DFT results

LDA predicts that AuTi3 in P4/mmm, no. 123 (on the lattice of Zr3Au) has a density of electronic states g(E) within roughly 0.2 eV on either side of the Fermi level of 1.466 states/eV per atom and a mean Fermi speed of 1.638 10⁵ m/s.
r2SCAN predicts that HgNb3Ta2 in Cmmm, no. 65 has a K0 of 177 GPa.
MACE-MPA-0 (machine-learned potential) predicts that Ni4Ru5Nb3 in Pmmm, no. 47 has an average volume per atom of 14 Å³ per atom.
In experiments on AuKSe2 (P4/mbm), the volume is 27.16 Å³/atom (diffraction). r2SCAN predicts that AuKSe2 in P4/mbm, no. 127 has an average volume per atom of 28 Å³ per atom.
AM05 gives ZnRhMg5 in P4/mmm, no. 123 a computed Eg of 0.0 eV.
PBEsol gives PtCo3Fe in P2_1/m, no. 11 (-0.75% biaxial strain in the (001) plane) a density of electronic states g(E) within roughly 0.2 eV on either side of the Fermi level of 0.959 states/eV per atom, a spin polarization around the Fermi energy of -55.77 %, a largest local spin magnetic moment μ_spin of 2.659 Bohr magnetons, an energy difference ΔE with respect to the unstrained lattice of 1.401 meV/atom and an avg. in-plane stress (+ = tension) of -2.513 GPa.
MS0 gives Zr4NiN5 in I4/m, no. 87 a magnetic moment of 0.2 μB per atom.
MS-B86bl gives Sc4Te3Se in Cmmm, no. 65 (Imma order with 42% unlike pairs) a density of electronic states g(E) within roughly 0.4 eV on either side of the Fermi level of 0.598 states/eV per atom.
HSE06 gives Pb5CoGd in P4/mmm, no. 123 (on the lattice of GdCoIn5) a density of electronic states g(E) within roughly 0.2 eV on either side of the Fermi level of 0.312 states/eV per atom, a spin polarization around the Fermi energy of -7.30 % and a largest local spin magnetic moment μ_spin of 7.107 Bohr magnetons.
optPBE-vdW gives bismuth antimonate in Cmmm, no. 65 an energy at which optical absorption first reaches 10 per micrometre of 2.038 eV, a reflectivity at 589 nm of 30.51 %, a n(589 nm) of 3.328, an extinction coefficient at 589 nm of 0.653, a n(193 nm) of 2.465 and an extinction coefficient at 193 nm of 1.843.
PBEsol predicts that InGeBi in Cm has a density of electronic states g(E) within roughly 0.2 eV on either side of the Fermi level of 0.460 states/eV per atom.
PBEsol+DMFT gives PdPtCo6 in P4/mmm, no. 123 (+3.6% uniaxial strain along [110]) a largest persistent d-electron local moment in the paramagnet of 1.252 Bohr magnetons, a max. instantaneous d moment of 1.764 Bohr magnetons and a quasi-particle mass in units of the bare band mass of 2.986.